Simulation summary

| compound | symmetry | case | functional | result | measured |
|---|---|---|---|---|---|
| TiSnTaS6 | R3 | -0.8% biaxial strain in the (0001) plane | r2SCAN+D3(BJ) | lattice constant a 6.140 Å; lattice constant c 17.32 Å; density 4.755 g/cm³; mean distance to the nearest neighbour 2.431 Å; shortest distance from S to its first shell of neighbours 2.414 Å; longest distance from S to its first shell of neighbours 2.591 Å | - |
| trigonal BaIrPtO₆ | P312 | +0.5% biaxial strain parallel to (0001) | HSE06 | lattice constant a 5.286 Å; lattice constant c 5.702 Å; density 7.469 g/cm³; mean distance to the nearest neighbour 2.028 Å; shortest distance from Pt to its first shell of neighbours 2.001 Å; longest distance from Pt to its first shell of neighbours 2.001 Å | - |
| MnCoB2 | Pmc21 | at 4 GPa | PBEsol | lattice constant a 2.986 Å; lattice constant b 3.939 Å; lattice constant c 5.248 Å; density 7.289 g/cm³; mean distance to the nearest neighbour 1.949 Å; shortest distance from Co to its first shell of neighbours 2.077 Å | - |
| monoclinic C₆H₁₈Cl₄P₂Si | P2₁/c | - | HSE06+D3 | lattice constant a 6.547 Å; lattice constant b 8.179 Å; lattice constant c 13.12 Å; density 1.557 g/cm³; mean distance to the nearest neighbour 1.317 Å; β of the conventional cell 102.0 ° | - |
| tetragonal ordered In₂.₅Ga₀.₅Te₄ | I-4 | +3% uniaxial strain parallel to [001] | r²SCAN | lattice constant a 10.07 Å; lattice constant c 9.278 Å; density 5.871 g/cm³; mean distance to the nearest neighbour 2.815 Å; shortest distance from In to its first shell of neighbours 2.838 Å; longest distance from In to its first shell of neighbours 3.294 Å | - |
| trigonal CoPtNi | P3m1 | - | PBEsol | lattice constant a 2.622 Å; lattice constant c 6.193 Å; density 14.08 g/cm³; mean distance to the nearest neighbour 2.484 Å; shortest distance from Ni to its first shell of neighbours 2.415 Å; longest distance from Ni to its first shell of neighbours 2.645 Å | - |
| orthorhombic LiMnO₄ | Cmcm | - | HSE06 | lattice constant a 5.478 Å; lattice constant b 8.390 Å; lattice constant c 6.519 Å; density 2.791 g/cm³; mean distance to the nearest neighbour 1.666 Å | a = 5.514, b = 8.398, c = 6.359 Å (diffraction, on the paper's own axes) |
| BaAl4O7 | C2/c | +3.6% uniaxial strain along [001] | HSE06 | lattice constant a 13.16 Å; lattice constant b 9.176 Å; lattice constant c 5.820 Å; density 3.510 g/cm³; mean distance to the nearest neighbour 1.824 Å; shortest distance from Al to its first shell of neighbours 1.722 Å | - |
| monoclinic Sn₂Sb₂Te₃S₂ | Cm | - | r²SCAN | lattice constant a 13.70 Å; lattice constant b 6.012 Å; lattice constant c 9.638 Å; density 5.376 g/cm³; mean distance to the nearest neighbour 2.754 Å; β of the conventional cell 133.7 ° | - |
| triclinic Cs₂H₂SSe | P1 | - | PBEsol | lattice constant a 4.894 Å; lattice constant b 5.379 Å; lattice constant c 7.254 Å; density 3.386 g/cm³; mean distance to the nearest neighbour 2.011 Å | - |
| trigonal NaAgCdSeS | P3m1 | - | r²SCAN | lattice constant a 4.303 Å; lattice constant c 14.27 Å; density 5.144 g/cm³; mean distance to the nearest neighbour 2.685 Å; shortest distance from Ag to its first shell of neighbours 2.538 Å; longest distance from Ag to its first shell of neighbours 3.117 Å | - |
| orthorhombic RhCu₄Al₇ | Cmm2 | at 16 GPa | r²SCAN | lattice constant a 4.533 Å; lattice constant b 8.136 Å; lattice constant c 8.269 Å; density 5.946 g/cm³; mean distance to the nearest neighbour 2.359 Å; mean distance from the Rh site to its first shell of neighbours 2.326 Å | - |